Within DFT-LDA, RuPt in R-3m (+1% biaxial strain in the (0001) plane) is found to have a lowest optical phonon at the zone centre (negative if imaginary) of 119.8 cm⁻¹.

ordered WS$_{1.5}$Se$_{0.5}$ in No. 187 (P$\bar{6}$m2 configuration, 20% heteroatomic pairs) was studied in PBE0@PBE, where its theoretical band gap equals 1.62 eV.

Within r²SCAN, ordered SrZr$_{0.5}$Ti$_{0.5}$O$_3$ in No. 225 (+2% biaxial strain parallel to (111)) is found to have a hole mass (harmonic mean over directions) of 1.273 m_e, an energy relative to the unstrained cell of 10.05 meV/atom and a mean in-plane stress, positive in tension of 6.298 GPa.

Li2AgAl in F-43m was studied in PET-MAD-S 1.6 (machine-learned potential), where its lowest optical phonon at the zone centre (negative if imaginary) equals 176.8 cm⁻¹.

Within GGA-PBE, MgReAs$_2$ in No. 160 is found to have a formation energy of 0.33 eV/atom.

HfW2TiO8 in P2/m was studied in r²SCAN, where its theoretical band gap equals 0.00 eV.

Within PW91, a free-standing 2D crystal of WSeTe (remark: doubtful) is found to have an ionization energy of 4.66 eV.

Within LDA (VWN), NiCuAl in No. 107 (+2% biaxial strain parallel to (100)) is found to have a density of states within about 0.2 eV of the Fermi level of 0.446 states/eV per atom and a mean Fermi velocity of 6.362 10⁵ m/s.

Within PBE+D3, ordered GaP$_{0.5}$As$_{0.5}$ in No. 156 (remark: without LO-TO splitting) is found to have a highest zone-center phonon frequency of 351 cm-1.

Within PET-OMat-S (machine-learned potential), Li$_4$WO$_4$ in No. 87 is found to have an elastic constant C44 of 24.40 GPa, a Poisson's ratio (Hill average) of 0.314, a longitudinal speed of sound in a polycrystal of 5.061 km/s, a transverse speed of sound in a polycrystal of 2.635 km/s and an elastic Debye temperature of 398.0 K.

NaHfAl$_4$ in No. 6 was studied in r²SCAN, where its theoretical band gap equals 0.00 eV.

tetragonal tungsten disilicide (-1.5% biaxial strain parallel to (001)) was studied in GGA-PBE (remark: without LO-TO splitting), where its highest zone-center phonon frequency equals 431 cm-1. Measurements on WSi2 (I4/mmm) find a highest zone-centre phonon of 450 cm⁻¹ (film, Raman scattering).

ordered Ga$_{1.5}$Al$_{0.5}$BP$_3$ in No. 187 was studied in DFT-LDA, where its density of states within about 0.4 eV of the Fermi level equals 0.331 states/eV per atom.

Within r²SCAN+D3(BJ), ordered Ga$_{0.625}$Al$_{0.375}$Se in No. 156 (-1% biaxial strain parallel to (0001)) is found to have a strain normal to the (0001) plane of 0.530 %.

Within GGA-PBEsol, a sheet of PtTe2 (+2% biaxial strain in its plane) is found to have a lowest optical phonon at the zone centre (negative if imaginary) of 129.4 cm⁻¹.

HfTiVN$_3$ in No. 164 (P$\bar{3}$m1 configuration, 33% heteroatomic pairs) was studied in GGA-PBEsol, where its volume equals 9.7 Å³/atom.